How well do first-principles methods describe Ba2ScRuO6 (Fm-3m)?

Lattice constant a
- experiment: 8.121 Å (powder, combined neutron and synchrotron X-ray Rietveld refinement)
- calculated, PBEsol: 8.11 Å